When a sheet of BiSbTe2Se in R3m (1 layer) is calculated with LDA+SOC, the calculated smallest direct gap is 0.452 eV.
We ran PBE+D3(BJ) on the (112̄0) face of Ba₂F₃H in R3m (thickness t = 4.4 Å) (remark: doubtful) and found that its calculated smallest direct gap is 4.761 eV.
When MoSe₄W in Pmmn is calculated with HSE06@PBE, the calculated smallest direct gap is 1.524 eV. In the lab, MoSe4W (alloy, P63/mmc) shows a smallest direct gap of 1.56 eV (optical absorption at room temperature).
When the (001) surface of SiGe in C2/c (4.8 Å film, hydrogen-capped) is calculated with LDA, the calculated smallest direct gap is 1.933 eV.
When a film, in (100) orientation, of HfO₂ (about 10 Å thick, with sulfur in place of the outermost oxygen) is calculated with HSE06@PBE, the calculated smallest direct gap is 2.627 eV.
When the (112̄0) face of AsGa₄P₂Sb in R3m (thickness t = 8.1 Å) is calculated with PBE+D3, the calculated smallest direct gap is 1.274 eV.
We ran r2SCAN on the (1 0 0) face of O₂Si in Pna2₁ (thickness t = 12.7 Å) and found that its calculated smallest direct gap is 2.950 eV. As measured, bulk O2Si (P42/mnm) has an optical gap of 8.75 eV (single crystal, 290 K, optical absorption threshold).
When CCaFKO₃ in P6̄m2 is calculated with PBE+D3(BJ), the calculated smallest direct gap is 4.602 eV.
We ran PBE+D3 on a 2D sheet of Sb₂Te₃ in R3̄m (2L) and found that its calculated smallest direct gap is 0.398 eV.
When the (1 1 0) face of Cl₃CsSr in Cmcm (thickness t = 16.5 Å) is calculated with PBEsol, the calculated smallest direct gap is 4.773 eV.
When the (1 0 0) face of tetragonal O₃SrTi in I4/mcm (thickness t = 11.0 Å) is calculated with PBEsol, the calculated smallest direct gap is 2.557 eV. Measurements on bulk O3SrTi (I4/mcm) find a band gap of 3.2 eV (single crystal, 4.2 K, spectroscopic ellipsometry).
We ran WC on the (112̄0) face of CaF₂HgI₂ in R3̄m (thickness t = 5.9 Å) and found that its calculated smallest direct gap is 2.139 eV.